First-principles data

Cd2Zn3Se5 (R3m) by DD-r2SCANH+SOC => calculated smallest valence-to-conduction band gap at the same k-point 1.983 eV
Cd2GaLiS4 (I-42m) by DFT (LDA) => effective mass of electrons 0.20 m₀
LiCN (R3m) by PET-OMat-S (machine-learned potential) => atomic volume 14.5 Å³/atom [expt.: LiCN (Pnma): volume 17.69 Å³/atom (diffraction)]
As4BeGeSiZn (I-4) by SevenNet-0 (machine-learned potential) => compression modulus 63 GPa
Co4Mg3Si4 (I-43m) by PBEsol+DMFT => maximum PM-phase persistent d-shell moment 0.048 μ_B, max. d-shell μ_inst 1.311 μ_B, quasiparticle mass renormalisation 1.172
Rh2CdCu3 (Cmmm) by DFT-r2SCAN => D(E) averaged from about 0.2 eV below to about 0.2 eV above EF 0.959 states/eV per atom
As3In5P2 (Cm), at 1.5 GPa by DFT-HSE06 => lowest q = 0 optical phonon frequency ν_opt (minus sign if imaginary) 52.16 cm⁻¹
Zr2N (P-31m) by DFT-PBEsol => E_form -1.33 eV atom⁻¹
GaMgRu (Cmcm) by DFT-PBEsol => D(E) averaged from about 0.2 eV below to about 0.2 eV above EF 0.459 states/eV per atom, Hill-averaged shear modulus GH 55.91 GPa, Young's modulus (Voigt–Reuss–Hill average) 135.2 GPa, Drude plasma energy ħω_p averaged over directions 3.747 eV, direction-averaged ρλ 16.42 10⁻¹⁶ Ω m², Poisson's ratio (Voigt–Reuss–Hill average) 0.209
LaNbO6Sr2 (C2/m) by HSE06+BSE (remark: doubtful) => binding energy Eb of the lowest-energy direct exciton 0.827 eV, first bright exciton energy EX 4.324 eV, RI at 589 nm (incl. excitons) 2.190
AlInP2 (P-4m2), biaxially strained by +1% in the (001) plane by GW (G0W0@r2SCAN) => calculated energy band gap 2.45 eV [expt.: Al0.5In0.5P (alloy, F-43m): smallest direct gap 2.69 eV (film, 5 K)]
Al3Cu3NbW (P4mm) by DFT-HSE06 => D(E) averaged from about 0.2 eV below to about 0.2 eV above EF 0.452 states/eV per atom
RuPt (P-3m1) by DFT-r2SCAN => E_form 0.01 eV atom⁻¹
CsMgBr3 (P63/mmc) by DFT-PBEsol => atomic volume 31.9 Å³/atom
GeSi3 (P3m1), at 2 GPa by B1WC => calculated energy band gap 1.04 eV
AlB3N4 (P-43m) by CAM-B3LYP => calculated smallest valence-to-conduction band gap at the same k-point 8.366 eV
PtTa2 (I4/mmm) by AM05 => atomic volume 16.5 Å³/atom
RuAu3 (P-6m2) by HISS => D(E) averaged from about 0.2 eV below to about 0.2 eV above EF 0.311 states/eV per atom, degree of spin polarisation around EF -27.27 %, maximum atom-resolved spin moment 2.421 μ_B
Ni2Ru3 (Cmmm) by DFT-PBEsol => E_form 0.15 eV atom⁻¹
La5YMo2O12 (P1) by DFT-r2SCAN (remark: not the ground state; doubtful) => harmonic mean of the directional hole effective masses 4.092 m₀
MgN2Zr (R-3m), biaxially strained by +2% in the (0001) plane by DFT-PBEsol => strain energy 13.41 meV atom⁻¹, mean in-plane stress σ∥ (positive = tensile) 9.402 GPa
Zn3SnSe4 (I-42m) by TASK => harmonic mean of the directional hole effective masses 0.699 m₀
HgS5Zn4 (I-4), +1.6% (001) biaxial strain, out-of-plane dimension fixed by r2SCAN+SOC => strain energy 5.115 meV atom⁻¹, mean in-plane stress σ∥ (positive = tensile) 2.400 GPa
KLiMgTe2 (I-4m2) by DFT-r2SCAN => atomic volume 31.0 Å³/atom